DFT results

[GFN1-xTB (tight binding)] hexagonal-diamond Ge in P63/mmc: Hill-averaged shear modulus G_H = 30.99 GPa, polycrystalline Young's modulus (Hill) = 80.99 GPa, relative energy E_rel (reference: Cmcm structure) = -60.61 meV atom⁻¹, isotropic Poisson ratio (VRH) = 0.307, hardness (Vickers, empirical estimate) = 4.679 GPa, v_L (polycrystal) = 4.737 km s⁻¹ [experimental value: Ge (Fd-3m): shear modulus = 53.82 GPa (298 K, quasi-isotropic), Poisson's ratio = 0.207 (isotropic average of measured elastic constants), longitudinal speed of sound = 5.41 km/s; Ge (cubic, Fd-3m): Young's modulus = 130.3 GPa (298 K); Ge (diamond, Fd-3m): Knoop hardness = 780 kgf/mm² (300 K)]
[GGA-PBEsol] ThSn2O6 in No. 162: Hill-averaged shear modulus G_H = 65.40 GPa, polycrystalline Young's modulus (Hill) = 173.5 GPa, max. Γ phonon freq. (computed cell) = 665.8 cm^-1, isotropic Poisson ratio (VRH) = 0.327, v_L (polycrystal) = 5.803 km s⁻¹, aggregate shear-wave velocity V_S = 2.946 km s⁻¹
[PET-OMat-S (machine-learned potential)] GaAlAsSb in R3m: Hill-averaged shear modulus G_H = 31.09 GPa, polycrystalline Young's modulus (Hill) = 77.74 GPa, elastic tensor component C11 = 95.32 GPa, elastic tensor component C12 = 29.96 GPa, elastic tensor component C13 = 26.96 GPa, elastic tensor component C33 = 109.0 GPa
[WC] GaScO3 in No. 167: Hill-averaged shear modulus G_H = 73.47 GPa, polycrystalline Young's modulus (Hill) = 191.3 GPa, elastic tensor component C11 = 319.2 GPa, elastic tensor component C12 = 161.3 GPa, elastic tensor component C13 = 98.55 GPa
[PET-MAD-S 1.6 (machine-learned potential)] Si4Ge5C in No. 160: Hill-averaged shear modulus G_H = 53.91 GPa, polycrystalline Young's modulus (Hill) = 134.1 GPa, elastic tensor component C11 = 159.1 GPa, elastic tensor component C12 = 51.80 GPa, elastic tensor component C13 = 42.64 GPa, elastic tensor component C33 = 192.5 GPa
[SevenNet-0 (machine-learned potential)] NiPt3Si4 in No. 6: Hill-averaged shear modulus G_H = 34.65 GPa, polycrystalline Young's modulus (Hill) = 97.08 GPa
[PET-OMat-S (machine-learned potential)] TiHf2NbO8 in No. 12: Hill-averaged shear modulus G_H = 91.43 GPa, polycrystalline Young's modulus (Hill) = 239.7 GPa, isotropic Poisson ratio (VRH) = 0.311, v_L (polycrystal) = 6.828 km s⁻¹, aggregate shear-wave velocity V_S = 3.579 km s⁻¹, elastic-constant Debye temperature T_D = 518.7 K
[SevenNet-0 (machine-learned potential)] barium indium niobate in No. 38: Hill-averaged shear modulus G_H = 51.74 GPa, polycrystalline Young's modulus (Hill) = 132.5 GPa, isotropic Poisson ratio (VRH) = 0.280, v_L (polycrystal) = 5.192 km s⁻¹, aggregate shear-wave velocity V_S = 2.869 km s⁻¹, elastic-constant Debye temperature T_D = 383.6 K
[GGA-PBEsol] In3AlBi4 in P3m1 (remark: doubtful): Hill-averaged shear modulus G_H = 15.17 GPa, polycrystalline Young's modulus (Hill) = 40.08 GPa, elastic tensor component C11 = 58.00 GPa, elastic tensor component C12 = 30.08 GPa, elastic tensor component C13 = 22.56 GPa, elastic tensor component C33 = 69.43 GPa
[SevenNet-l3i5 (machine-learned potential)] Al5Co2MnPtNi in No. 6: Hill-averaged shear modulus G_H = 53.89 GPa, polycrystalline Young's modulus (Hill) = 147.1 GPa, isotropic Poisson ratio (VRH) = 0.364, v_L (polycrystal) = 5.838 km s⁻¹, aggregate shear-wave velocity V_S = 2.697 km s⁻¹, elastic-constant Debye temperature T_D = 388.9 K
[EAM (force field)] PdNi2 in P-3m1: Hill-averaged shear modulus G_H = 53.34 GPa, polycrystalline Young's modulus (Hill) = 142.5 GPa, elastic tensor component C11 = 233.2 GPa, elastic tensor component C12 = 108.4 GPa, elastic tensor component C13 = 92.01 GPa, elastic tensor component C33 = 248.2 GPa
[MACE-MPA-0 (machine-learned potential)] TaVN2 in No. 44: Hill-averaged shear modulus G_H = 123.6 GPa, polycrystalline Young's modulus (Hill) = 328.4 GPa, isotropic Poisson ratio (VRH) = 0.329, v_L (polycrystal) = 6.675 km s⁻¹, aggregate shear-wave velocity V_S = 3.370 km s⁻¹, elastic-constant Debye temperature T_D = 523.6 K
[LDA] Na3Bi in Fm-3m: Hill-averaged shear modulus G_H = 11.37 GPa, polycrystalline Young's modulus (Hill) = 29.23 GPa, elastic tensor component C11 = 26.70 GPa, elastic tensor component C12 = 20.76 GPa, elastic tensor component C44 = 25.38 GPa, isotropic Poisson ratio (VRH) = 0.286
[PET-MAD-S 1.6 (machine-learned potential)] W2MoV3Si3 in I4mm: Hill-averaged shear modulus G_H = 100.1 GPa, polycrystalline Young's modulus (Hill) = 257.2 GPa, elastic tensor component C11 = 328.0 GPa, elastic tensor component C12 = 116.6 GPa, elastic tensor component C13 = 136.1 GPa, elastic tensor component C33 = 367.9 GPa
[PET-OMAD-S (machine-learned potential)] Hg3Zn5S8 in No. 6: Hill-averaged shear modulus G_H = 24.46 GPa, polycrystalline Young's modulus (Hill) = 65.53 GPa, isotropic Poisson ratio (VRH) = 0.339, v_L (polycrystal) = 4.175 km s⁻¹, aggregate shear-wave velocity V_S = 2.059 km s⁻¹, elastic-constant Debye temperature T_D = 248.2 K
[PET-OMAD-S+D3(BJ) (machine-learned potential)] MoW3S6Se2 in No. 8: Hill-averaged shear modulus G_H = 52.67 GPa, polycrystalline Young's modulus (Hill) = 129.7 GPa, isotropic Poisson ratio (VRH) = 0.231
[Stillinger-Weber (force field)] Cd2HgS3 in No. 156: Hill-averaged shear modulus G_H = 35.15 GPa, polycrystalline Young's modulus (Hill) = 89.03 GPa, elastic tensor component C11 = 113.6 GPa, elastic tensor component C12 = 39.61 GPa, elastic tensor component C13 = 36.77 GPa, elastic tensor component C33 = 117.9 GPa
[MACE-MPA-0 (machine-learned potential)] VW2Mo3C6 in P3m1: Hill-averaged shear modulus G_H = 188.0 GPa, polycrystalline Young's modulus (Hill) = 489.1 GPa, elastic tensor component C11 = 651.5 GPa, elastic tensor component C12 = 255.0 GPa, elastic tensor component C13 = 267.4 GPa, elastic tensor component C33 = 828.5 GPa
[SevenNet-l3i5+D3(BJ) (machine-learned potential)] MgHgZnTe3 in C222: Hill-averaged shear modulus G_H = 13.41 GPa, polycrystalline Young's modulus (Hill) = 36.30 GPa, max. Γ phonon freq. (computed cell) = 260.2 cm^-1, ΔE vs. Imm2 order = 0.927 meV atom⁻¹
[MACE-MPA-0 (machine-learned potential)] half-Heusler HfCoBi: Hill-averaged shear modulus G_H = 65.88 GPa, polycrystalline Young's modulus (Hill) = 170.7 GPa, elastic tensor component C11 = 246.3 GPa, elastic tensor component C12 = 85.60 GPa, elastic tensor component C44 = 57.67 GPa, isotropic Poisson ratio (VRH) = 0.296
[PET-OMAD-S (machine-learned potential)] Mg3ZnO4 in No. 65: Hill-averaged shear modulus G_H = 107.2 GPa, polycrystalline Young's modulus (Hill) = 266.1 GPa, relative energy E_rel (reference: Pm-3m structure) = 3.83 meV atom⁻¹
[EAM (force field)] TiMo3 in No. 166: Hill-averaged shear modulus G_H = 101.4 GPa, polycrystalline Young's modulus (Hill) = 262.5 GPa, elastic tensor component C11 = 349.5 GPa, elastic tensor component C12 = 145.7 GPa, elastic tensor component C13 = 142.6 GPa, elastic tensor component C33 = 356.6 GPa
[MACE-MPA-0 (machine-learned potential)] Mn3Fe2O5 in R-3m: Hill-averaged shear modulus G_H = 42.90 GPa, polycrystalline Young's modulus (Hill) = 119.1 GPa, elastic tensor component C11 = 268.9 GPa, elastic tensor component C12 = 154.2 GPa, elastic tensor component C13 = 124.3 GPa, elastic tensor component C33 = 261.8 GPa
[GFN1-xTB (tight binding)] cubic BAs in F-43m: Hill-averaged shear modulus G_H = 129.1 GPa, polycrystalline Young's modulus (Hill) = 304.3 GPa, isotropic Poisson ratio (VRH) = 0.179 [experimental value: shear modulus = 128 GPa (zinc blende, single crystal, from measured elastic constants), Young's modulus = 388 GPa (cubic, single crystal), Poisson's ratio = 0.22 (cubic)]